Computed values

Within r2SCAN meta-GGA, Ga₂Ni₃Mn in P-3m1 (+1.5% biaxial strain parallel to (0001)) is found to have a cell volume per atom of 12.3 Å^3/atom.
cobalt monosilicide in C2/m was studied in vdW-DF3-opt2, where its cell volume per atom equals 12.1 Å^3/atom.
Mg3Zn4S5Se2 in R3m was studied in PET-OMAD-S (machine-learned potential), where its cell volume per atom equals 21.5 Å^3/atom.
Within PET-OMat-S (machine-learned potential), stannic oxide in C2/m is found to have a cell volume per atom of 14.6 Å^3/atom. As measured, SnO2 (P42/mnm) has a volume of 11.92 Å³/atom (diffraction).